Calculated properties

PBEsol run on cubic Pd2AgSn in Fm-3m (remark: without LO-TO splitting) finished: highest zone-center phonon frequency = 174 cm⁻¹
r2SCAN run on Mg4Cd2TeSe5 in P1, +2% uniaxial strain along [001] (remark: without LO-TO splitting) finished: highest zone-center phonon frequency = 292 cm⁻¹
vdW-DF2 run on cubic YAu2In in Fm-3m, on the lattice of ZrAu2In (remark: without LO-TO splitting) finished: highest zone-center phonon frequency = 139 cm⁻¹
MACE-MPA-0 (machine-learned potential) run on trigonal SrMgS2O8 in P-3m1 (remark: without LO-TO splitting) finished: highest zone-center phonon frequency = 1126 cm⁻¹
PBEsol run on Mo4VRu in P4/mmm (remark: without LO-TO splitting) finished: highest zone-center phonon frequency = 278 cm⁻¹
PET-MAD-S 1.6 (machine-learned potential) run on hexagonal WTaRu6 in P-6m2 (remark: without LO-TO splitting) finished: highest zone-center phonon frequency = 256 cm⁻¹
rVV10 run on rhombohedral VTi2Se6 in R-3 (remark: without LO-TO splitting) finished: highest zone-center phonon frequency = 285 cm⁻¹
HSE06 run on trigonal Sn2SiC in P3m1, +2% uniaxial strain along [0001] (remark: without LO-TO splitting) finished: highest zone-center phonon frequency = 540 cm⁻¹
HSE06 run on PbGeP2 in I-42d (remark: without LO-TO splitting) finished: highest zone-center phonon frequency = 388 cm⁻¹
r2SCAN run on rhombohedral Ra2LaSbO6 in R-3, on the lattice of Ra2LaBiO6 (remark: doubtful; without LO-TO splitting) finished: highest zone-center phonon frequency = 665 cm⁻¹
PBEsol run on rhombohedral CdIn4As4S in R3m (remark: without LO-TO splitting) finished: highest zone-center phonon frequency = 296 cm⁻¹
AM05 run on cubic Ba3La in Fm-3m (remark: without LO-TO splitting) finished: highest zone-center phonon frequency = 75 cm⁻¹
PBEsol run on Zn6SeTe5 in Pmm2 (remark: without LO-TO splitting) finished: highest zone-center phonon frequency = 213 cm⁻¹
PBEsol run on cubic V2MoRe in F-43m, on the lattice of V2MoCr (remark: without LO-TO splitting) finished: highest zone-center phonon frequency = 335 cm⁻¹
SG4 run on Cd2Hg2SeS2Te in Pm (remark: without LO-TO splitting) finished: highest zone-center phonon frequency = 263 cm⁻¹
HSE06 run on cubic MnFeGa2 in Fm-3m, on the lattice of MnFeAl2 (remark: without LO-TO splitting) finished: highest zone-center phonon frequency = 219 cm⁻¹
HSE06 run on Ti2WIn in P4/mmm (remark: without LO-TO splitting) finished: highest zone-center phonon frequency = 306 cm⁻¹
LDA run on rhombohedral SnSe in R-3m (remark: without LO-TO splitting) finished: highest zone-center phonon frequency = 206 cm⁻¹
r2SCAN run on Li2InGaO4 in I-4 (remark: without LO-TO splitting) finished: highest zone-center phonon frequency = 662 cm⁻¹
PBEsol run on orthorhombic Mg2GeO4 in Imma (remark: without LO-TO splitting) finished: highest zone-center phonon frequency = 773 cm⁻¹ [expt.: Mg2GeO4 (Fd-3m): highest zone-centre phonon 777 cm⁻¹ (powder, Raman)]
PBEsol run on VRu2 in Immm (remark: without LO-TO splitting) finished: highest zone-center phonon frequency = 237 cm⁻¹
r2SCAN run on TaMo5 in Cmmm (remark: without LO-TO splitting) finished: highest zone-center phonon frequency = 260 cm⁻¹
r2SCAN+D3(BJ) run on AsAt3 in R-3 (remark: without LO-TO splitting) finished: highest zone-center phonon frequency = 179 cm⁻¹
r2SCAN run on tetragonal Sc2RuPd in P4/mmm (remark: without LO-TO splitting) finished: highest zone-center phonon frequency = 326 cm⁻¹
HSE06 run on tetragonal Zr4NiRu in I422 (remark: without LO-TO splitting) finished: highest zone-center phonon frequency = 206 cm⁻¹
PBEsol run on orthorhombic HfGe2 in Cmcm, -2% uniaxial strain along [001] (remark: without LO-TO splitting) finished: highest zone-center phonon frequency = 249 cm⁻¹
r2SCAN run on rhombohedral Zn2Sc3InO8 in R-3m (remark: without LO-TO splitting) finished: highest zone-center phonon frequency = 624 cm⁻¹
PET-MAD-S 1.6 (machine-learned potential) run on tetragonal K2NaZnF6 in I4/m (remark: doubtful; without LO-TO splitting) finished: highest zone-center phonon frequency = 503 cm⁻¹
r2SCAN run on orthorhombic Ca2CoNiIn4 in Amm2, on the lattice of Ca2NiAuIn4 (remark: without LO-TO splitting) finished: highest zone-center phonon frequency = 185 cm⁻¹
PBEsol run on rhombohedral YSc2AlN4 in R-3m, +0.8% biaxial strain in the (10-10) plane (remark: without LO-TO splitting) finished: highest zone-center phonon frequency = 658 cm⁻¹
PBEsol run on tetragonal InHCl in I4/mmm, at 2 GPa (remark: doubtful: two programs disagree under PBEsol; without LO-TO splitting) finished: highest zone-center phonon frequency = 4043 cm⁻¹
HSE06 run on AgCuGa2O4 in P-6m2, at 4.5 GPa (remark: without LO-TO splitting) finished: highest zone-center phonon frequency = 769 cm⁻¹